Computed values

At the DFT (PBEsol) level, tetragonal Rb$_2$HgF$_5$ (space group P4/mmm, #123) (with the lattice vectors of Cs$_2$HgF$_5$) shows a density of states within about 0.2 eV of the Fermi level of 0.775 states/eV per atom. According to DFT (PBEsol), monoclinic Ta$_2$Nb$_2$Pt (space group Cm, #8) has a bulk modulus of 218 GPa. According to RPA@PBEsol, tetragonal FeIrSi$_2$ (space group P4/mmm, #123) (remark: doubtful: it includes the strain energy of another functional's geometry) has a formation energy of -0.26 eV per atom. According to DFT-LDA, rhombohedral InGaNAs (space group R3m, #160) (-3% (0001) biaxial strain) has an energy relative to the unstrained cell of 17.32 meV/atom and a mean in-plane stress, positive in tension of -5.339 GPa. According to DFT-LDA, tetragonal KNaCdSnS$_4$ (space group I$\bar{4}$, #82) (remark: doubtful: it relaxed to a cell whose proportions differ from the given one's by over 8%) has a hole mass (harmonic mean over directions) of 0.776 m_e. According to DD-RSH-CAM, tetragonal CHN (space group I4mm) (at 1.5 GPa) has a computed smallest direct gap of 11.19 eV. According to rVV10, monoclinic HfTiTe$_4$ (space group P2/m, #10) (under 3 GPa pressure) has a density of states within about 0.2 eV of the Fermi level of 0.393 states/eV per atom. Measurements on Co2FeGa (Fm-3m) find a volume of 11.80 Å³/atom (diffraction). According to r2SCAN meta-GGA, tetragonal Co$_2$FeGa (space group P4/mmm, #123) has a volume of 11.5 Å³ per atom. At the HSE06 hybrid DFT level, orthorhombic MgZnS$_2$ (space group Pna2$_1$, #33) (+1% (001) biaxial strain, out-of-plane dimension fixed) shows a computed band gap of 3.90 eV. Experimentally, unstrained SiC (3C (zinc blende), F-43m) has a highest zone-centre phonon of 797.5 cm⁻¹ (292 K, FTIR reflectance). At the MEAM (force field) level, 27R-SiC (uniaxial strain ε = +3% along [1$\bar{1}$00]) (remark: without LO-TO splitting) shows a highest zone-center phonon frequency of 1190 cm⁻¹. In the lab, unstrained Bi2S3 (orthorhombic, Pnma) shows a band gap of 1.3 eV. According to r2SCAN+D3(BJ)-ATM, bismuthinite (Bi2S3) (space group Pnma) (-2.4% uniaxial strain along [001]) has a computed band gap of 1.61 eV. According to r2SCAN+D3(BJ), 3R-TaS$_2$ (space group R3m, #160) (ε = -3% along [0001], all other strain components zero) has a density of states within about 0.2 eV of the Fermi level of 0.747 states/eV per atom, a mean Fermi velocity of 2.719 10⁵ m/s, an energy relative to the unstrained cell of 3.292 meV/atom and a uniaxial stress, positive in tension of -1.992 GPa. At the PET-OMat-S (machine-learned potential) level, Li2CdSnTe4 (space group I-42m) shows a lowest optical phonon at the zone centre (negative if imaginary) of 35.65 cm⁻¹. Measurements on unstrained GeO2 (rutile-type, P42/mnm) find a highest zone-centre phonon of 873 cm⁻¹ (300 K, micro-Raman spectroscopy). According to r2SCAN meta-GGA, alpha-PbO2-type GeO$_2$ (under +3% shear between [010] and [100]) (remark: without LO-TO splitting) has a highest zone-center phonon frequency of 825 cm⁻¹. At the DFT (PBEsol) level, tetragonal Mg$_2$AuAg (space group I$\bar{4}$m2, #119) shows a density of states within about 0.2 eV of the Fermi level of 0.211 states/eV per atom, a mean Fermi velocity of 10.74 10⁵ m/s, a shear modulus (Hill average) of 34.17 GPa, a Young's modulus (Hill average) of 90.53 GPa, a Drude plasma energy (mean over directions) of 6.492 eV and a Drude plasma energy (in the basal plane) of 7.062 eV. According to r2SCAN+rVV10, monoclinic Zr$_2$SSe$_2$Te (space group Pm, #6) (uniaxial strain ε = +2.4% along [001]) has an energy relative to the unstrained cell of 4.611 meV/atom and a uniaxial stress, positive in tension of 2.326 GPa. According to BLYP, tetragonal RbCsMgBr$_2$Cl$_2$ (space group I4mm, #107) has a mean electron effective mass of 0.39 electron masses. At the DFT (PBEsol) level, orthorhombic Mg$_2$ZnCdPt$_2$O$_8$ (space group Imm2, #44) (remark: without LO-TO splitting) shows a highest zone-center phonon frequency of 669 cm⁻¹. According to r2SCAN+rVV10, tetragonal AgLaZnIn$_2$ (space group I4mm, #107) has a computed band gap of 0.00 eV. According to DFT (PBEsol), monoclinic Cs$_2$CaThSe$_4$ (space group P2/m, #10) has a bulk modulus of 34 GPa. At the rVV10 level, monoclinic HPbSI (space group C2/m, #12) shows a volume of 26.6 Å³ per atom. According to rev-vdW-DF2, tetragonal Ag$_4$IrCu (space group I422, #97) has a density of states within about 0.2 eV of the Fermi level of 0.511 states/eV per atom. At the r2SCAN+SOC level, orthorhombic TaNb$_3$CN (space group Imm2, #44) shows a formation energy of -0.71 eV per atom. According to DFT (PBEsol), cubic Sr$_4$TeS$_3$ (space group Pm$\bar{3}$m, #221) has a mean electron effective mass of 0.37 electron masses.